Computed values

| compound | space group | case | method | remark | result | measured |
|---|---|---|---|---|---|---|
| TaSi2C2Sn | No. 44 | N substitutional on C (next to 4 Si), x_N = 10% | GGA-PBEsol | - | density of states within about 0.4 eV of the Fermi level 0.295 states/eV per atom | - |
| β-Ge3N4 | P63/m | (0001) surface, 7.8 Å film | MACE-MPA-0 (machine-learned potential) | - | surface energy 1.8 J/m² | - |
| antifluorite Mg2Ge | No. 225 | (1 1 1) surface, 14.8 Å thick film | GGA-PBE | - | surface energy 0.6 J/m² | - |
| tetragonal AgGaS2 | - | (1 1 0) surface, 6.0 Å thick film | SevenNet-0 (machine-learned potential) | - | surface energy 0.4 J/m² | - |
| WMoS4 | Pm | sheet, 2 layers | optB88-vdW | doubtful | electron affinity 4.4 eV | - |
| CoCl2 | No. 164 | atomically thin sheet, 1 layer thick | TPSS | - | ionization potential 6.6 eV | - |
| w-BN | - | (11-20) surface, 10.2 Å thick film | GGA-PBEsol | - | electron affinity 2.8 eV | BN (cubic, F-43m): electron affinity -0.3 eV |
| HfTiV2Zn12 | No. 139 | - | GGA-PBE | - | volume 15 Å³ per atom | - |
| Ni3Bi4 | No. 12 | (0 0 1) surface, 10.9 Å thick film | GGA-PBEsol | - | mean distance to the nearest neighbour 2.600 Å; distance between the film's outermost nuclei 8.984 Å; shortest distance between two atoms 2.537 Å | - |
| B1 YN | - | - | r²SCAN | - | lattice constant a 4.896 Å; density 5.824 g/cm³; mean distance to the nearest neighbour 2.448 Å; shortest distance between two atoms 2.448 Å | a = 4.894 Å (diffraction), density 5.87 g/cm³ (cubic) |
| Nb2WMoSe8 | No. 25 | neutral missing Se atom (next to 2 Mo and 1 Nb), 24-atom supercell, elemental reference states | r2SCAN+D3(BJ) | - | defect formation energy 3.1 eV | - |
| BiSbTe3 | P2/m | - | PBEsol+D3 | doubtful: the gap is so narrow that the bands may be crossed or inverted | calculated smallest direct gap 0.137 eV | - |
| NbSe2 | No. 194 | atomically thin sheet, thickness of 4 layers | PBE+D3(BJ) | - | density of states within about 0.2 eV of the Fermi level 0.869 states/eV per atom | - |
| BeGeAs2 | No. 156 | - | rSCAN | doubtful: it includes the strain energy of another functional's geometry | energy of formation -0.2 eV per atom | - |
| Cs2TiF6 | No. 164 | - | GGA-PBEsol | - | mean electronic relative permittivity 2.483; long-wavelength refractive index (mean over directions) 1.576; birefringence (extraordinary less ordinary index) -0.033 | - |
| zinc-blende GaBi | - | (1 1 0) surface, 13.4 Å thick film | r²SCAN | - | electron affinity 4.1 eV | - |
| inverse spinel Mg2TiO4 | Imma | neutral O vacancy (next to 3 Mg and 1 Ti), 28-atom cell | GGA-PBE | doubtful: the moment doesn't fit the electron count, so bands are partly filled on this k-mesh | calculated widest gap near the Fermi level 2.017 eV; calculated gap between filled and empty levels 0.000 eV | - |
| SiSn | P63mc | (11-20) surface, 6.3 Å film, hydrogen-capped | PET-OMAD-S (machine-learned potential) | - | surface energy relative to the bulk and H2 molecules 0.300 J/m² | - |
| GaAlB2N4 | No. 8 | (0 1 0) surface, 4.2 Å thick film | HSE06@PBE | doubtful: differences from other cells or methods may come from unequal k-meshes, smearings or other settings | electron affinity 3.6 eV | - |
| NaPd3O4 | No. 223 | Hf substitutional on Na, substitution level 1/4 | r²SCAN | - | density of states within about 0.4 eV of the Fermi level 0.201 states/eV per atom | - |
| ZnSnN2 | No. 160 | neutral missing Zn atom, cell size N_atoms = 28 | r²SCAN | - | net spin moment of the cell 2.074 μB; largest spin moment on one atom 0.399 μB | - |
| α-HgS | - | Zn substitutional on Hg, substitution level 1/12 | PBE+D3(BJ) | - | lattice constant a 4.078 Å; lattice constant c 9.450 Å; mean distance from the doped site to its 2 nearest neighbours 2.322 Å; change in volume per atom -2.674 % | - |
| rock-salt ScN | No. 225 | (1 1 0) surface, 12.8 Å thick film | GGA-PBEsol | doubtful: it includes the strain energy of another functional's geometry | surface energy 2.8 J/m² | - |
| LuGe2NbO8 | No. 119 | - | GGA-PBE | - | mean electron mass 2.02 electron masses | - |